- Zn5Ir6Al (Immm), -2% uniaxial strain along [100]: DFT (r2SCAN) volume per atom 13.4 Å³ per atom
- Ti₅Cu₄Al intermetallic (P4/mmm, #123): MACE-MPA-0 (machine-learned potential) incompressibility 118 GPa
- NaCaP (F-43m): PBEsol+D3 lowest zone-centre optic mode frequency (negative when imaginary) 206.9 1/cm
- carbon bisulfide (CS₂) (Pbcn, #60): DD-r2SCANH calculated minimum direct energy gap 5.667 eV
- Rb2AgNiF6 (Fm-3m): MS1 total magnetic moment per atom 0.10 μB/atom
- Cs2O (Pnnm): SCAN relative total energy (R-3m phase taken as zero) 57.38 meV/atom
- Ti₄Pt₅Pd intermetallic (P4/mmm, #123): hybrid DFT (HSE06) volume per atom 15.1 Å³ per atom
- Ti₂CrIr₂CuGa₂ (P-4m2, #115): DFT (PBEsol) volume per atom 13.7 Å³ per atom
- chalcopyrite silver selenogallate: DFT (r2SCAN) cell length a 6.009 Å, cell parameter along the c axis 11.01 Å, crystallographic density D_x 5.604 g/cm^3, mean distance to the closest neighbouring atom 2.480 Å [expt.: a = 5.98, c = 10.88 Å (chalcopyrite, 298 K), density = 5.84 g/cm³ (chalcopyrite, X-ray)]
- MnCo2Zn (R-3m): SOGGA11 (remark: not the ground state; doubtful) density of states within about 0.4 eV of the Fermi energy 1.113 states/eV per atom, largest atomic spin magnetic moment 2.699 μB
- lead tin selenide (Pb₃SnSe₄) (Cmmm, #65): SCAN volume per atom 28.6 Å³ per atom
- NpSb (P4/mmm): mBEEF volume per atom 24.3 Å³ per atom [expt.: NpSb (Fm-3m): volume = 30.58 Å³/atom (diffraction)]